[rev-vdW-DF2] rhombohedral SnGeSTe (space group R3m), biaxially strained by -3.6% in the (0001) plane (remark: without LO-TO splitting): maximum zone-center phonon frequency (no LO-TO splitting) = 218 cm⁻¹
[GGA-PBEsol] cubic PtSi (space group P2_13): density of electronic states g(E) within roughly 0.2 eV on either side of the Fermi level = 0.238 states/eV per atom
[MS2] trigonal ordered MgS0.5Se0.5 (space group P3m1): reciprocal of the direction-averaged inverse hole effective mass = 0.854 m_0
[MACE-MPA-0 (machine-learned potential)] Fe4CoO5 (space group I4/mmm): stiffness matrix element C44 = 69.47 GPa
[PBE+D3(BJ)] monoclinic Sb2AsPF (space group C2/m), biaxially strained by -2% in the (001) plane: density of electronic states g(E) within roughly 0.2 eV on either side of the Fermi level = 0.159 states/eV per atom, strain energy Es = 4.950 meV/atom, average of the two in-plane principal stresses (tension taken as positive) = -1.831 GPa
[MACE-MPA-0 (machine-learned potential)] tetragonal V3NbC4 (space group P4/mmm): formation enthalpy = -0.41 eV atom⁻¹
[GGA-PBEsol] rhombohedral LiBiCl6 (space group R-3), +2% uniaxial deformation along [0001]: strain energy Es = 0.586 meV/atom, σ (uniaxial, tension positive) = 0.530 GPa
[GFN1-xTB (tight binding)] rhombohedral WSSe (space group R3m), biaxially strained by +1.5% in the (0001) plane (remark: without LO-TO splitting): maximum zone-center phonon frequency (no LO-TO splitting) = 411 cm⁻¹ [experimental value: WSSe (Janus 2H-type monolayer, P3m1): highest zone-centre phonon 423 cm⁻¹ (monolayer, 10 K, Raman)]
[r²SCAN] tetragonal ordered Hf0.5Zr0.5S2 (space group P-4m2): calculated energy gap = 1.19 eV
[MACE-MPA-0 (machine-learned potential)] trigonal SrNbSbS6 (space group P312) (remark: without LO-TO splitting): maximum zone-center phonon frequency (no LO-TO splitting) = 322 cm⁻¹
[GW (G₀W₀@PBE)] chair graphane (CH), +3% shear, axes [11-20] and [1-100]: calculated lowest direct bandgap = 5.589 eV
[GGA-PBE] orthorhombic Mn7FeNi8 (space group Fmmm), -0.5% uniaxial deformation along [100]: net spin moment = 2.15 μB/atom
[PBE+D3(BJ)] hexagonal AlB5P6 (space group P-62m), under an applied pressure of 2 GPa: dilatation ΔV/V = -5.404 %
[GGA-PBEsol] B2 TlCl: calculated energy gap = 1.79 eV [experimental value: band gap 3.2 eV (single crystal, luminescence excitation spectra)]
[GGA-PBE] ZrV3O8 (space group C2/m): net spin moment = 0.25 μB/atom
[PET-OMat-S (machine-learned potential)] CsCl-type LiAu: atomic volume = 15.2 Å³ per atom
[GGA-PBEsol] rhombohedral ordered Si0.5Sn0.5 (space group R3m): calculated energy gap = 0.34 eV
[revPBE+U] O'3-NaNiO2 (space group C2/m): maximum local spin moment = 1.203 Bohr magnetons [experimental value: ordered moment 1 μB (monoclinic Jahn-Teller distorted layered structure, powder, for Ni, neutron diffraction)]
[GGA-PBEsol] MoS2, sheet: ionization potential = 5.94 eV
[r²SCAN] cubic Nb3Sn, under an applied pressure of 9 GPa: atomic volume = 17.8 Å³ per atom [experimental value: Nb3Sn (Pm-3n) at ambient pressure: volume 18.49 Å³/atom (diffraction)]
[GGA-PBEsol] rhombohedral ordered InP0.75As0.25 (space group R3m), biaxially strained by -1% in the (0001) plane: atomic volume = 25.7 Å³ per atom
[GGA-PBEsol] hexagonal ScN (space group P6_3mc), lattice fixed to that of InN (remark: without LO-TO splitting): maximum zone-center phonon frequency (no LO-TO splitting) = 523 cm⁻¹ [experimental value: ScN (Fm-3m): highest zone-centre phonon 340.7 cm⁻¹ (film, spectroscopic ellipsometry)]
[GGA-PBEsol] tetragonal ordered Hf0.5Ti0.5O2 (space group P-4m2): atomic volume = 10.2 Å³ per atom
[PET-OMat-S (machine-learned potential)] Li7TaO6 (space group R3), +0.75% uniaxial strain along [1-100]: strain energy Es = 0.209 meV/atom, σ (uniaxial, tension positive) = 0.929 GPa